First-principles data

When In2IrO6 [Pnnm] is calculated with HSE06 hybrid DFT, the computed direct band gap is 1.74 eV. We ran HSE06 hybrid DFT on BaSr2S3 [Immm] and found that its computed direct band gap is 3.48 eV and its computed Eg (with SOC) is 3.24 eV. When C15H13IN2OS [P-1] is calculated with r²SCAN+rVV10, the computed direct band gap is 2.43 eV and the computed Eg (with SOC) is 2.35 eV. We ran r²SCAN+U on 12H-Na2Ba6Mn2Ru2O17 and found that its computed direct band gap is 1.58 eV. We ran HSE06 hybrid DFT on EuMg(CO3)2 [R-3] and found that its computed direct band gap is 3.35 eV. We ran r2SCAN meta-GGA on RbIrTeO6 [P312] and found that its computed direct band gap is 0.62 eV and its computed Eg (with SOC) is 0.24 eV. When SrCa3(CO3)4 [R32] is calculated with GW (G0W0@r²SCAN), the computed direct band gap is 8.28 eV, the QP weight at the VBM is 0.80, the spectral weight of the quasiparticle peak at the CBM is 0.87, the computed Eg (with SOC) is 8.28 eV and the computed smallest direct gap including spin–orbit coupling (SOC) is 8.28 eV. When KFeNbTe3 [P2_1/m] is calculated with HSE06 hybrid DFT, the computed direct band gap is 0.26 eV. We ran HSE06 hybrid DFT on KSrInCl6 [P-31c] and found that its computed direct band gap is 5.30 eV and its computed Eg (with SOC) is 5.30 eV. When Mg2NbMoO6 [R3] is calculated with HSE06 hybrid DFT, the computed direct band gap is 2.56 eV. As measured, CsYHgSe3 (Cmcm) has a band gap of 2.54 eV (orthorhombic, single crystal, (001) face, measured on (001) crystal face) and a band gap of 2.54 eV (single crystal, (001) face, single-crystal optical absorption). When CsYHgSe3 [Cmcm] is calculated with GW (G0W0@r²SCAN), the computed direct band gap is 2.83 eV, the QP weight at the VBM is 0.77, the spectral weight of the quasiparticle peak at the CBM is 0.80, the computed Eg (with SOC) is 2.74 eV and the computed smallest direct gap including spin–orbit coupling (SOC) is 2.74 eV. We ran HSE06 hybrid DFT on Na3PuO4 [Cmmm] and found that its computed direct band gap is 3.17 eV. When NaAgZr2F11 [P-1] is calculated with HSE06 hybrid DFT, the computed direct band gap is 3.16 eV. When MnF4 [C2/c] is calculated with HSE06 hybrid DFT, the computed direct band gap is 3.56 eV. When H2Se [Pbcm] is calculated with HSE06 hybrid DFT, the computed direct band gap is 4.71 eV and the computed Eg (with SOC) is 4.64 eV. When C17H19ClN2S [Pc] is calculated with HSE06 hybrid DFT, the computed direct band gap is 5.09 eV and the computed Eg (with SOC) is 5.09 eV. We ran HSE06 hybrid DFT on YFeGe2O7 [C2/m] and found that its computed direct band gap is 4.21 eV. When Ti3O3N2 [Cmc2_1] is calculated with HSE06 hybrid DFT, the computed direct band gap is 3.19 eV and the computed Eg (with SOC) is 3.12 eV. When InCr5Se8 [F-43m] is calculated with HSE06 hybrid DFT, the computed direct band gap is 1.04 eV. We ran HSE06 hybrid DFT on Ca6N3H2I [P-3m1] and found that its computed direct band gap is 3.11 eV, its computed Eg (with SOC) is 2.45 eV and its computed smallest direct gap including spin–orbit coupling (SOC) is 3.11 eV. When KPb2MoF8 [P2/m] is calculated with r²SCAN+U, the computed direct band gap is 3.55 eV and the computed Eg (with SOC) is 3.25 eV. We ran HSE06 hybrid DFT on Y6FeSi2S14 [P3] and found that its computed direct band gap is 2.82 eV. We ran r²SCAN+rVV10 on PtS2O6F2 [P-3] and found that its computed direct band gap is 2.78 eV and its computed Eg (with SOC) is 1.81 eV. When LiBaLuSe3 [Cmcm] is calculated with HSE06 hybrid DFT, the computed direct band gap is 2.45 eV, the computed Eg (with SOC) is 2.09 eV and the computed smallest direct gap including spin–orbit coupling (SOC) is 2.40 eV. When NpS2Br2 [C2/m] is calculated with HSE06 hybrid DFT, the computed direct band gap is 2.08 eV. When Na2InAcF8 [P2/m] is calculated with HSE06 hybrid DFT, the computed direct band gap is 6.85 eV, the computed Eg (with SOC) is 6.79 eV and the computed smallest direct gap including spin–orbit coupling (SOC) is 6.86 eV. We ran HSE06 hybrid DFT on Na2Si3O7 [P21/c] and found that its computed direct band gap is 6.17 eV and its computed Eg (with SOC) is 6.14 eV. When CrSb2Se4 [C2/m] is calculated with HSE06 hybrid DFT, the computed direct band gap is 0.32 eV. When Hg3SiO2F6 [P-3m1] is calculated with HSE06 hybrid DFT, the computed direct band gap is 3.89 eV, the computed Eg (with SOC) is 3.70 eV and the computed smallest direct gap including spin–orbit coupling (SOC) is 3.72 eV. Experimentally, Hg0.8Cd0.2Te (alloy, F-43m) has a band gap of 0.16 eV (298 K, optical absorption). We ran HSE06 hybrid DFT on Hg4CdTe5 [P3m1] and found that its computed direct band gap is 0.18 eV and its computed Eg (with SOC) is 0.00 eV. When KLi3Cu4F12 [C2/m] is calculated with r2SCAN meta-GGA, the computed direct band gap is 1.32 eV. We ran HSE06 hybrid DFT on SrPb2CrF8 [P-1] and found that its computed direct band gap is 3.92 eV and its computed Eg (with SOC) is 3.48 eV.